Simulation summary

1. monoclinic ordered Ge0.75Si0.25O2 (P2), +0.5% (001) biaxial strain: rigid-ion Morse (force field) atomic volume 9.2 Å³/atom
2. monoclinic Zr2CoCu (Pm), [001] axis strained uniaxially by +1.5%: PBE DOS within ~0.2 eV of E_F 0.870 states/eV per atom, average Fermi velocity 2.279 10⁵ m/s
3. orthorhombic FeCoB2 (Amm2): PET-OMat-S (machine-learned potential) (remark: without LO-TO splitting) ω_max(Γ) 697 cm-1
4. Sc2Co5B4 (Pbam): PBE a 7.999 Å, b 9.118 Å, c lattice constant 2.992 Å
5. rhombohedral Hf6ZrC4N3 (R3m): PBEsol DOS within ~0.4 eV of E_F 0.203 states/eV per atom
6. monoclinic PdNiZnAg (Cm): PBE calculated energy band gap 0.00 eV
7. CoPt (P63/mmc), spins ferromagnetic: PBEsol DOS within ~0.4 eV of E_F 1.068 states/eV per atom, electron spin polarization in an energy window around E_F -64.42 %, largest atomic spin magnetic moment 1.962 μB [experimental value: CoPt (P4/mmm): ordered moment 1.7 μB (for Co, on a powder)]
8. monoclinic Fe3CoNi2 (C2/m): EAM (force field) (remark: without LO-TO splitting) ω_max(Γ) 297 cm-1
9. orthorhombic TaNbO5 (Pmc21): PBEsol longest center-to-vertex distance in the O coordination polyhedron 2.103 Å
10. orthorhombic HfW (Cmmm): PBEsol min. optical phonon freq. at Γ (imag. as negative) 93.13 cm-1
11. trigonal GeSSe (P3m1): LDA bulk elastic modulus 43 GPa
12. rhombohedral CoNiSi4 (R-3m): PBEsol DOS within ~0.4 eV of E_F 0.219 states/eV per atom
13. trigonal AuCuSn2 (P-3m1): PBE DOS within ~0.4 eV of E_F 0.322 states/eV per atom
14. trigonal Bi3InGa2N6 (P3m1): PET-OMAD-S (machine-learned potential) min. optical phonon freq. at Γ (imag. as negative) -37.84 cm-1
15. BiBPAs (R3m): PBEsol (remark: doubtful) average Fermi velocity 5.843 10⁵ m/s
16. Sr2MnAs2 (Cmcm): PBE atomic volume 25.7 Å³/atom
17. HfFe6Ge6-type LuMn6Sn6: PET-OMat-S (machine-learned potential) atomic volume 17.8 Å³/atom
18. Co8Si3Ge (Pm), -3% uniaxial strain along [010]: MACE-MPA-0 (machine-learned potential) strain energy E_s 7.475 meV per atom, uniaxial normal stress (compression negative) -7.174 GPa
19. orthorhombic TiGe2O6 (C222): PW91 (remark: doubtful) directional harmonic mean hole mass ⟨1/m_h*⟩⁻¹ 3.528 m_0
20. monoclinic Na2AgAl3O6 (C2/m), C2/m chemical order, 67% hetero-pairs: PBEsol a 4.995 Å, b 8.651 Å, c lattice constant 5.738 Å, density ρ 4.632 g cm⁻³, ⟨d_NN⟩ 2.053 Å
21. tetragonal La2FeScO6 (P4/mmm), pressure: 10 GPa: PBEsol atomic volume 11.4 Å³/atom
22. MoWSe4 (P-6m2): PBE+D3(BJ) atomic volume 19.7 Å³/atom
23. beta-tungsten diphosphide, [010] axis strained uniaxially by -2%: PBE atomic volume 14.8 Å³/atom [experimental value: unstrained WP2 (Cmc21): volume 14.64 Å³/atom (diffraction)]
24. tetragonal ordered SnZr0.5Ti0.5O3 (P4mm): PBE electron band mass 0.91 m_0
25. tetragonal SnWO5 (I4mm), pressure: 8 GPa: HSE06@PBE calculated energy band gap 4.01 eV
26. TiO2 (Fd-3m), -2.4% biaxial strain in the (001) plane: PBEsol strain energy E_s 5.591 meV per atom, average in-plane stress (σ_xx + σ_yy)/2 (tensile > 0) -1.483 GPa
27. monoclinic Sc3FeBC3 (Cm): SevenNet-0 (machine-learned potential) ΔH_f -0.56 eV atom⁻¹
28. tetragonal InSi2NbO8 (I-4m2): vdW-DF-C09 directional harmonic mean hole mass ⟨1/m_h*⟩⁻¹ 2.312 m_0
29. orthorhombic ordered Nb0.5Ta0.5Si (Pmm2), pressure: 2.5 GPa: revPBE DOS within ~0.4 eV of E_F 0.469 states/eV per atom
30. monoclinic Ge2SiN4 (P21/m), [100] axis strained uniaxially by +1%: PBEsol longest center-to-vertex distance in the Si coordination polyhedron 1.771 Å, average transverse strain -0.298 %
31. hexagonal CrTaSe4 (P-6m2): PBE (remark: doubtful: a missing or small moment may come from starting with too little spin, or none) DOS within ~0.2 eV of E_F 0.462 states/eV per atom
32. triclinic SrFe2P4O14 (P-1), ferromagnetic order: PBEsol magnetic moment per atom 0.48 μB per atom